Simulation summary

| compound | symmetry | system | lab value | functional | remark | result |
|---|---|---|---|---|---|---|
| hexagonal LaCl3 | P63/m, no. 176 | (10-10)-oriented surface, 13.2 Å thick film | - | DFT-PBEsol | - | electron affinity (EA) 3.95 eV |
| rock-salt BaS | Fm-3m | (001) surface, 12.9 Å film | - | DFT (r2SCAN) | - | surface energy 0.37 J/m2 |
| PdNi5 intermetallic | P2/m, no. 10 | (001)-oriented surface, 12.2 Å thick film | - | DFT-PBEsol | - | magnetization M 0.62 μB per atom |
| CuAl6 | C2/m | - | - | DFT-PBE | - | electronic density of states near the Fermi level (within about 0.2 eV) 0.386 states/eV per atom |
| indium gallium telluride (InGa5Te6) | Cm, no. 8 | - | - | r²SCAN+D3(BJ) | - | volume per atom 31.3 Å^3/atom |
| Na3HF2 | C2/m, no. 12 | (100)-oriented surface, 10.0 Å thick film | - | PW91 | - | valence band maximum below the vacuum level 4.55 eV |
| beta-SiC | - | Sn atom occupying a Si lattice site (Sn_Si), site fraction 1/16 | - | PET-OMat-S (machine-learned potential) | - | substitution energy 2.81 eV |
| rocksalt NbC | - | (001)-oriented surface, 6.7 Å thick film | NbC (Fm-3m): work function 3.8 eV | DFT (r2SCAN) | - | electron work function 3.49 eV |
| Pd3Fe intermetallic | Pmmn, no. 59 | (100)-oriented surface, 6.7 Å thick film | - | DFT-PBE | - | surface energy 1.45 J/m2 |
| CaSbAsO6 | P312, no. 149 | neutral Ca self-interstitial (Ca_i), 27-atom simulation cell, with respect to the elemental phases | - | RPBE | doubtful: it includes the strain energy of another functional's geometry | formation energy E_f 0.44 eV |
| trigonal Te | P3121 | neutral Te vacancy, 27-atom cell, from the pure elements | Te (P3121): vacancy formation energy 0.8 eV (single crystal, approximate, from quenched-in acceptor concentration attributed to vacancies, quenching) | r²SCAN+rVV10 | doubtful: it includes the strain energy of another functional's geometry | formation energy E_f 0.55 eV |
| Sb2SeTe2 | R3m, no. 160 | Mg atom occupying a Sb lattice site (Mg_Sb) (next to 3 Se and 3 Te), site fraction 1/14 | undoped Sb2SeTe2 (R-3m): band gap 0.34 eV (296 K, optical transmission) | PBE+D3(BJ) | - | calculated maximum bandgap in the neighbourhood of the Fermi energy 0.244 eV; calculated energy of the lowest unoccupied state relative to the highest occupied state 0.000 eV |
| stolzite (PbWO4) | - | (001)-oriented surface, 9.0 Å thick film | - | DFT-PBEsol | - | electron affinity (EA) 3.94 eV |
| zincblende Si0.5Ge0.5 | - | - | - | GFN1-xTB (tight binding) | - | volume per atom 23.1 Å^3/atom |
| CdMgZn2Se4 | P-42m | - | - | DFT-PBE | - | cell length a 5.891 angstrom; unit-cell parameter c 5.968 angstrom |
| magnesium titanium oxide (MgTiO3) | - | (0001)-oriented slab, approximately 9 Å thick | - | HSE03 | - | calculated minimum direct band gap 5.053 eV |
| TiNbAl6 | C2/m | neutral H interstitial, 24-atom cell, from the pure elements | - | DFT-PBE | doubtful: it includes the strain energy of another functional's geometry | formation energy E_f 0.42 eV |
| Ga3PAsSb | P3m1, no. 156 | (11-20)-oriented surface, 6.1 Å thick film | - | DFT-PBE | - | calculated energy band gap 0.23 eV |
| GaAlPSb | R3m | - | - | DFT-PBEsol | - | cell length a 4.102 angstrom; unit-cell parameter c 20.21 angstrom; crystal density 4.219 g/cc; mean nearest-neighbor separation 2.445 angstrom; shortest nearest-neighbor distance 2.363 angstrom |
| alpha-quartz GeO2 | - | (0001)-oriented surface, 7.7 Å thick film | - | DFT (LDA) | doubtful: it includes the strain energy of another functional's geometry | surface energy 0.79 J/m2 |
| ordered SnS1.5Se0.5 | Ima2, no. 46 | Bi atom occupying a Sn lattice site (Bi_Sn) (next to 4 S and 2 Se), site fraction 1/8 | - | DFT-PBE | - | substitution energy 0.91 eV |
| PdSeO3 | P21/m, no. 11 | 2D slab, 2 ML | - | LAK | - | valence band maximum below the vacuum level 5.46 eV |
| W2NbS4Se2 | Cm, no. 8 | - | - | optB88-vdW | - | total DOS at the Fermi energy 0.367 states/eV per atom |
| ordered GeS0.5Se0.5 | Pmn21, no. 31 | Ga atom occupying a Ge lattice site (Ga_Ge) (next to 3 S), site fraction 1/16 | - | DFT (LDA) | doubtful: it includes the strain energy of another functional's geometry | substitution energy 0.13 eV |